Compound	Symmetry	Case	Theory	Result	measured
CuGeSbTe	R3m	+2.4% shear strain between [0001] and [11-20]	HISS	density of states within about 0.2 eV of the Fermi energy 0.061 states/eV per atom; E_strain 1.310 meV atom⁻¹; tangential stress 0.651 GPa	-
LaCoNiB2	I-4m2	-	r2SCAN+rVV10	density of states within about 0.2 eV of the Fermi energy 0.396 states/eV per atom; unscreened plasma energy averaged over polarisation directions 3.982 eV; ab-plane unscreened plasma frequency 3.448 eV; c-axis Drude plasma frequency 4.878 eV; orientationally averaged ρλ figure of merit 14.91 10⁻¹⁶ Ω m²; ρλ figure of merit for basal-plane transport 18.99 10⁻¹⁶ Ω m²	-
Ag3Pt5	Amm2	constrained to the Ag3Au5 lattice	DFT-PBEsol	density of states within about 0.2 eV of the Fermi energy 0.836 states/eV per atom	-
GeTe2	I4/mmm	constrained to the SnTe2 lattice	rVV10	density of states within about 0.2 eV of the Fermi energy 0.516 states/eV per atom	-
Ca2HfNbN4	P2/m	-	DFT-r2SCAN	density of states within about 0.2 eV of the Fermi energy 0.217 states/eV per atom	-
MgPt2In	I4/mmm	-3% biaxial strain in the (001) plane	DFT-r2SCAN	density of states within about 0.2 eV of the Fermi energy 0.203 states/eV per atom; Fermi velocity averaged over the Fermi surface 12.05 10⁵ m/s; E_strain 22.86 meV atom⁻¹; avg. in-plane stress (+ = tension) -7.950 GPa	-
Mn2AlB2 MAB phase	-	-	DFT-r2SCAN	density of states within about 0.2 eV of the Fermi energy 0.318 states/eV per atom; spin polarization near EF 65.31 %; largest single-site spin moment (m_max) 0.535 μB	ordered moment = 0.71 μB (for Mn, 1.6 K, neutron powder diffraction)
LaTiPt2Al	I-4m2	-	DFT-PBEsol	density of states within about 0.2 eV of the Fermi energy 1.024 states/eV per atom; Voigt–Reuss–Hill shear modulus 28.18 GPa; E_Hill 78.93 GPa; C11 158.2 GPa; C12 117.9 GPa; C13 114.6 GPa	-
ScZn2	P6/mmm	ε_biax = -2% in the (0001) plane	rSCAN	density of states within about 0.2 eV of the Fermi energy 0.549 states/eV per atom; Fermi velocity averaged over the Fermi surface 5.521 10⁵ m/s	-
NiLi7	Fm-3m	-	LAK	density of states within about 0.2 eV of the Fermi energy 0.414 states/eV per atom	-
MnIn	P6/mmm	-	LAK	density of states within about 0.2 eV of the Fermi energy 0.479 states/eV per atom; spin polarization near EF -44.26 %; largest single-site spin moment (m_max) 3.851 μB	-
Si3CSn2	Imm2	ε_biax = +0.75% in the (100) plane	DFT-r2SCAN	density of states within about 0.2 eV of the Fermi energy 0.135 states/eV per atom; E_strain 1.302 meV atom⁻¹; avg. in-plane stress (+ = tension) 1.268 GPa	-